DFT results

Task: estimate the DFT-HSE06 result for a 2D sheet of GeSe6Sn2 (space group C2/m) (number of layers: 1).
Answer: calculated band gap 1.06 eV

Task: estimate the RPBE result for In2Ga3AlN6 (space group Cm).
Answer: calculated band gap 1.21 eV

Task: estimate the HSE06@PBE result for SnSi2N4 (space group P21/m).
Answer: calculated band gap 3.63 eV

Q: What does optB88-vdW give for a 2D sheet of alpha-GeSe (space group Pnma) (2-layer stack)?
A: The calculated band gap is 1.24 eV.
Measurements on GeSe (Pnma) find a band gap of 1.26 eV (nanostructure, 4 layers, diffuse reflectance).